Formula & Symmetry & System & Theory & Remark & Mean atomic volume [A^3/atom] & experiment \\
\hline
triclinic C7H7BrN2O & P-1, No. 2 & - & vdW-DF3-opt2 & - & 10.2 & volume 10.96 Å³/atom (295 K, diffraction) \\
tetragonal TaCo3 & I4/mmm, No. 139 & - & PET-OMat-S (machine-learned potential) & - & 12.1 & TaCo3 (Pm-3m): volume 12.36 Å³/atom (diffraction) \\
1T-TiS2 & - & -2% strain applied along the [0001] axis & GFN1-xTB (tight binding) & doubtful: it relaxed to a cell whose proportions differ from the given one's by over 8% & 17.1 & unstrained TiS2 (P-3m1): volume 18.96 Å³/atom (diffraction) \\
Ta2WSi3C6 & P3m1 & - & PET-OMat-S (machine-learned potential) & - & 12.1 & - \\
rutile TiO2 & P42/mnm & - & PBEsol & - & 10.3 & volume 10.41 Å³/atom (diffraction) \\
tetragonal Li2RaGeSe4 & I-42m, No. 121 & - & PET-MAD-S 1.6 (machine-learned potential) & - & 27.4 & - \\
NaCl-type SnSe & - & - & CHGNet 0.3.0 (machine-learned potential) & - & 27.8 & volume 27.27 Å³/atom (diffraction) \\
C12H8Br2AgN4 & P-1 & - & rVV10 & - & 12.4 & - \\